[AM05] cubic MnFe7 (Im-3m): total magnetic moment per atom = 2.00 μ_B/atom
[PET-OMat-S (machine-learned potential)] Ru3Co2 (I4/mmm), -2.4% uniaxial strain along [001]: average volume per atom = 12.6 A^3/atom
[AK13] orthorhombic Ba3ZrTi2O9 (Amm2), -0.5% biaxial strain in the (001) plane: theoretical minimum direct band gap = 2.660 eV
[DFT-r2SCAN] monoclinic Ti2Rh2MgZn (C2/m): calculated density = 6.985 g cm⁻³, mean nearest-neighbour (NN) spacing = 2.604 angstrom, lattice parameter a = 8.497 angstrom, b lattice parameter = 4.235 angstrom, c-axis lattice parameter = 5.171 angstrom, β angle of the conventional unit cell = 91.40 °
[DFT-PBEsol] rhombohedral CoB2PbO6 (R-3) (remark: doubtful: the run may have ended in a false, metastable or unconverged electronic or spin state): maximum atom-resolved spin moment = 2.613 μB
[DFT-PBEsol] tetragonal Sc2TeSe (P4/mmm): electronic DOS in a window of about ±0.2 eV centered on the Fermi energy = 0.673 states/eV per atom, mean magnitude of the group velocity on the Fermi surface = 5.655 10⁵ m/s, modulus of rigidity (Hill average) = 34.51 GPa, Hill Young's modulus E_H = 90.31 GPa, c11 = 124.9 GPa, c12 = 89.89 GPa
[PET-MAD-S 1.6 (machine-learned potential)] monoclinic MoTi3S6Se2 (C2/m): bulk modulus = 50 GPa
[DFT-r2SCAN] rhombohedral TiTa2GeC4 (R3m): electronic DOS in a window of about ±0.2 eV centered on the Fermi energy = 0.158 states/eV per atom
[rev-vdW-DF2] cubic Pd7Tl (Fm-3m): electronic DOS in a window of about ±0.2 eV centered on the Fermi energy = 1.461 states/eV per atom
[revTPSS] hexagonal CdMoN2 (P63mc), -1.5% uniaxial strain along [0001]: electronic DOS in a window of about ±0.2 eV centered on the Fermi energy = 0.135 states/eV per atom
[rVV10] monoclinic CdAsI (P21/m): lattice parameter a = 4.526 angstrom, b lattice parameter = 4.158 angstrom, c-axis lattice parameter = 11.30 angstrom, calculated density = 5.008 g cm⁻³, mean nearest-neighbour (NN) spacing = 2.698 angstrom, β angle of the conventional unit cell = 101.5 °
[DFT (LDA)] tetragonal RuRh2In3 (I4/mmm): electronic DOS in a window of about ±0.4 eV centered on the Fermi energy = 0.350 states/eV per atom
[r²SCAN+rVV10] monoclinic C5H8F4N2O (C2/c), -0.75% biaxial strain in the (001) plane: average volume per atom = 8.4 A^3/atom; vs measured: unstrained C5H8F4N2O (C2/c): volume = 9.04 Å³/atom (93 K, diffraction)
[DFT-PBEsol] Y2BiO2 (I4/mmm): electronic DOS in a window of about ±0.2 eV centered on the Fermi energy = 0.120 states/eV per atom
[PET-MAD-S 1.6 (machine-learned potential)] cubic Ta3VC4 (Pm-3m) (remark: without LO-TO splitting): top zone-centre optical mode = 589 cm⁻¹
[DFT-HSE06] hexagonal NdCuPb (P63/mmc) (remark: not the ground state): average volume per atom = 24.5 A^3/atom
[PET-OMat-S (machine-learned potential)] tetragonal MgCu2SiS4 (I-42m): minimum optical phonon frequency ω_min at the Γ point (imaginary modes negative) = 79.29 cm⁻¹
[r²SCAN+D3(BJ)] C6F4Cl2 (P21/c): calculated density = 2.001 g cm⁻³, mean nearest-neighbour (NN) spacing = 1.402 angstrom, lattice parameter a = 7.928 angstrom, b lattice parameter = 4.488 angstrom, c-axis lattice parameter = 10.88 angstrom, β angle of the conventional unit cell = 110.2 °
[DFT-PBEsol] cubic In7Te (Fm-3m), -0.75% uniaxial strain along [110] (remark: doubtful: the k-mesh, or the interpolation on it, may be too coarse): average volume per atom = 26.6 A^3/atom
[PET-OMat-S (machine-learned potential)] B2NAs (P3m1) (remark: doubtful: it includes the strain energy of another functional's geometry): E_form = 0.32 eV per atom
[DFT-PBEsol] Ni2Se3 (R-3), -1% biaxial strain in the (0001) plane: electronic DOS in a window of about ±0.2 eV centered on the Fermi energy = 0.570 states/eV per atom, E(ε) − E(0) = 1.981 meV atom⁻¹, mean in-plane stress σ_∥ (positive = tensile) = -1.778 GPa
[N12] monoclinic BaSrTl4Se4 (P2/m): directionally averaged hole effective mass (harmonic mean) = 0.364 m_e
[DFT-PBEsol] tetragonal SrAu3Ga (P4/nmm) (remark: without LO-TO splitting): top zone-centre optical mode = 240 cm⁻¹
[r²SCAN+rVV10] orthorhombic PbHgSe2 (Amm2): electronic DOS in a window of about ±0.2 eV centered on the Fermi energy = 0.281 states/eV per atom, mean magnitude of the group velocity on the Fermi surface = 4.253 10⁵ m/s
[DFT-PBEsol] tetragonal Pd7Cu (I4/mmm): bulk modulus = 201 GPa
[DFT-PBEsol] orthorhombic Co3Pd4Ni (Pmm2), +1% uniaxial strain along [010]: electronic DOS in a window of about ±0.2 eV centered on the Fermi energy = 1.185 states/eV per atom, degree of spin polarisation around E_F = -76.88 %, maximum atom-resolved spin moment = 1.995 μB, E(ε) − E(0) = 1.128 meV atom⁻¹, longitudinal stress in uniaxial tension (+) or compression (−) = 2.707 GPa
[DFT-HSE06] R-Nb2O5 (C2/m), -0.75% biaxial strain in the (100) plane: theoretical band gap = 3.80 eV; vs measured: unstrained Nb2O5 (U3O8 type): band gap = 3.3 eV
[rev-vdW-DF2] Cd2SnCuSe4 (Imm2): electronic DOS in a window of about ±0.2 eV centered on the Fermi energy = 0.337 states/eV per atom
[TASK] tetragonal BaLuTe2H (P4/mmm): directionally averaged hole effective mass (harmonic mean) = 0.420 m_e
[WC] cubic NiSi2 (Fm-3m), +1.5% biaxial strain in the (001) plane, other dimensions held: electronic DOS in a window of about ±0.2 eV centered on the Fermi energy = 0.305 states/eV per atom, mean magnitude of the group velocity on the Fermi surface = 6.921 10⁵ m/s, E(ε) − E(0) = 6.228 meV atom⁻¹, mean in-plane stress σ_∥ (positive = tensile) = 4.691 GPa
[DFT (LDA)] monoclinic BaSrGa2 (C2) (remark: doubtful: it includes the strain energy of another functional's geometry): E − E(Cmcm ordering) = 1.095 meV atom⁻¹
[MACE-MPA-0 (machine-learned potential)] orthorhombic Pd4Cu5 (Immm) (remark: without LO-TO splitting): top zone-centre optical mode = 221 cm⁻¹